When orthorhombic PdSe2 in Pbca is calculated with BEEF-vdW, the heat of formation is -0.3 eV per atom.
When cubic MnKF3 is calculated with HSEsol, the heat of formation is -3.0 eV per atom.
When orthorhombic NiLiPO4 in Pnma, no. 62 is calculated with rev-vdW-DF2, the heat of formation is -2.0 eV per atom.
When 1:2 ordered perovskite Ta2MgBa3O9 is calculated with r2SCANh, the heat of formation is -3.3 eV per atom.
We ran RPBE on orthorhombic MgCs2Ge3Se8 in P2_12_12_1, no. 19 (remark: it relaxed far from the starting structure) and found that its heat of formation is -0.7 eV per atom.
We ran r2SCANh on hexagonal RbScSe2O6 in P6_3mc, no. 186 and found that its heat of formation is -1.9 eV per atom.
When hexagonal Sc5Ge3 (scandium germanide) in P6_3/mcm, no. 193 is calculated with optB86b-vdW, the heat of formation is -0.9 eV per atom.
When orthorhombic BaSm2ZnO5 (barium samarium zinc oxide) in Pnma, no. 62 is calculated with HSE06+D3, the heat of formation is -3.0 eV per atom.
When KOH in P21/c is calculated with PET-MAD (a learned potential that was trained on r2SCAN), at its own relaxed structure and not DFT's, the heat of formation is -1.5 eV per atom. Experimentally, KOH (P21/m) has a formation enthalpy of -425.85 kJ/mol (298 K).
When cubic Li2Pd3B (lithium palladium boride) in P4_332, no. 212 is calculated with r2SCAN+rVV10, the heat of formation is -0.4 eV per atom.
When antifluorite K2O is calculated with HSEsol, the heat of formation is -1.0 eV per atom. Measurements on it find a formation enthalpy of -363.2 kJ/mol, or -1.255 eV/atom (cubic, 298.15 K).
When tetragonal La3Si2 (lanthanum silicide) in P4/mbm, no. 127 is calculated with DFT-r2SCAN, the heat of formation is -0.7 eV per atom.
We ran RPBE on B2 AgY and found that its heat of formation is -0.3 eV per atom. In the lab, AgY (Pm-3m) shows a formation enthalpy of -53.6 kJ/mol.
We ran DFT-r2SCAN on trigonal Cs3Sb2Br9 in P-3m1, no. 164 and found that its heat of formation is -1.4 eV per atom.
When matlockite-type BaClF in P4/nmm is calculated with optB88-vdW, the heat of formation is -3.6 eV per atom.
We ran RPBE on orthorhombic BaLa2In2Se7 (barium lanthanum indium selenide) in Pbam, no. 55 and found that its heat of formation is -1.4 eV per atom.
We ran DFT (LDA) on C15 GdFe2 in Fd-3m and found that its heat of formation is 0.0 eV per atom. As measured, it has a formation enthalpy of -35 kJ/mol, or -0.12 eV per atom (at 298 K, by solution calorimetry).
We ran BLYP on Cr3Si-type AlMo3 and found that its heat of formation is -0.2 eV per atom.
When Ni2ZrSn in Fm-3m is calculated with optB88-vdW, the heat of formation is -0.5 eV per atom.
We ran r2SCAN+D4 on gamma-Ag2WO4 in Fd-3m and found that its heat of formation is -1.4 eV per atom. In experiments on Ag2WO4 (phase not stated), the formation enthalpy is -221.2 kcal/mol (298 K).
We ran r2SCANh on Cd3As2 in I41/acd and found that its heat of formation is -0.2 eV per atom. In experiments on it, the formation enthalpy is -42 kJ/mol (solution calorimetry in KBr-bromine).
We ran r2SCAN+D3 on orthorhombic CoNb2O6 (cobalt niobium oxide) in Pbcn, no. 60 and found that its heat of formation is -2.6 eV per atom.
We ran DFT-HSE06 on monoclinic Bi2O3 and found that its heat of formation is -1.1 eV per atom. In the lab, it shows a formation enthalpy of -1.2 eV/atom (298 K).
When orthorhombic Ag5SbS4 in Cmc2_1, no. 36 is calculated with r2SCAN+rVV10, corrected for spin-orbit coupling, the heat of formation is -0.2 eV per atom.
When orthorhombic SiSe2 is calculated with revTPSS (remark: it relaxed far from the starting structure), the heat of formation is -0.5 eV per atom. In the lab, it shows a formation enthalpy of -180 kJ/mol (298 K, thermochemical tables).
We ran revPBE on orthorhombic Nb2Bi2SrO9 and found that its heat of formation is -2.1 eV per atom.
We ran rVV10 on cubic LaH2 and found that its heat of formation is -0.7 eV per atom. As measured, LaH2 (Fm-3m) has a formation enthalpy of -190 kJ/mol.
When tetragonal Ti2Sm2O5S2 in I4/mmm, no. 139 is calculated with RPBE, the heat of formation is -2.7 eV per atom.
When YCl3 in C2/m is calculated with RPBE, the heat of formation is -2.3 eV per atom. As measured, YCl3 (C2/m) has a formation enthalpy of -1000 kJ/mol (298 K, evaluated from experimental literature data).
When ThCr2Si2-type Pd2BaAs2 in I4/mmm, no. 139 is calculated with DFT-r2SCAN, the heat of formation is -0.8 eV per atom.
We ran r2SCAN+D3 on CsCeCdSe3 in Cmcm and found that its heat of formation is -1.6 eV per atom.
When La2O2(SO4) in C2/c is calculated with rVV10, the heat of formation is -2.9 eV per atom.